CuHf (Cm); GGA-PBEsol; ΔEf -0.14 eV per atom
ordered Sn0.3Ge0.4Si0.3 (R3m); GGA-PBE; ΔEf 0.13 eV per atom
InAl2AsBi2 (Cm); GGA-PBE; ΔEf -0.06 eV per atom
Pt4B3 (C2/c); GGA-PBEsol; ΔEf -0.09 eV per atom
Fe2Pt (P-3m1); AM05; ΔEf 0.03 eV per atom
germanium(IV) sulfide-II; RPBE+D3; ΔEf -0.40 eV per atom; vs lab value: GeS2 (P21/c): formation enthalpy -125 kJ/mol (at 298 K, by fluorine bomb calorimetry)
CaAg (Cmcm); PET-OMat-S (machine-learned potential); ΔEf -0.34 eV per atom; vs lab value: formation enthalpy -56 kJ/mol, or -0.29 eV per atom (by solution calorimetry)
ordered Hg0.25Zn0.75S (Cm); MACE-MPA-0 (machine-learned potential); ΔEf -0.62 eV per atom
Ag2Bi (P6/mmm); GGA-PBEsol; ΔEf 0.15 eV per atom
Sb2AlP2As (P3m1); GGA-PBE; ΔEf -0.01 eV per atom
MgCd2S2Se (P3m1); PET-OMat-S (machine-learned potential); ΔEf -0.87 eV per atom
AlBaSiH (P3m1); PET-OMat-S (machine-learned potential); ΔEf -0.43 eV per atom
alpha-Si3N4 (P31c); GGA-PBE (remark: doubtful: it includes the strain energy of another functional's geometry); ΔEf -1.17 eV per atom; vs lab value: formation enthalpy -850.9 kJ/mol, or -1.26 eV/atom (α)
Nb2CSi (R-3m); SCAN (remark: doubtful: it includes the strain energy of another functional's geometry); ΔEf -0.43 eV per atom
Ni3CdCs4F12 (R-3m); GGA-PBEsol; ΔEf -2.21 eV per atom
NaKGeF6 (F-43m); PET-MAD-S 1.6 (machine-learned potential); ΔEf -2.97 eV per atom
ordered Sc0.4In0.4Al0.2N (Imm2); SevenNet-0 (machine-learned potential); ΔEf -0.85 eV per atom
NiCoO2 (P2/m); DFT-LDA (remark: doubtful: it includes the strain energy of another functional's geometry); ΔEf -0.81 eV per atom
In6PAs3Sb2 (P3m1); GGA-PBE; ΔEf -0.18 eV per atom
ordered BaZr0.5Ti0.5O3 (P4/mmm); r2SCAN meta-GGA; ΔEf -3.54 eV per atom
ordered Hf0.5Ti0.5CrN2 (P2/m); GGA-PBE (remark: doubtful: it includes the strain energy of another functional's geometry); ΔEf -1.03 eV per atom
strontium titanium oxide (P4mm); GGA-PBE; ΔEf -3.12 eV per atom; vs lab value: SrTiO3 (Pm-3m): formation enthalpy -1680.7 kJ/mol, or -3.4839 eV/atom (298 K)
Hg3Ba (Pm-3m); GGA-PBEsol; ΔEf -0.40 eV per atom
AgCoBiO4 (R-3); PBE+U; ΔEf -0.96 eV per atom
Y4PO4Cl (C2/m); SevenNet-l3i5 (machine-learned potential); ΔEf -2.95 eV per atom
LiPd4HgAl2 (R-3m); GGA-PBE (remark: doubtful: it includes the strain energy of another functional's geometry); ΔEf -0.61 eV per atom
CuZr (Pm-3m); r2SCAN meta-GGA; ΔEf -0.12 eV per atom
TiWS2Te2 (P-6m2); GGA-PBEsol (remark: doubtful: it includes the strain energy of another functional's geometry); ΔEf -0.69 eV per atom
NbTaO5 (Pm); vdW-DF-C09; ΔEf -2.92 eV per atom
Ru2HfN3 (P-3m1); PET-OMat-S (machine-learned potential); ΔEf -0.26 eV per atom
potarite (HgPd) (P4/mmm); GGA-PBEsol; ΔEf -0.23 eV per atom; vs lab value: formation enthalpy -11.3 kcal/mol
Pb2CGe (P3m1); GGA-PBE; ΔEf 1.00 eV per atom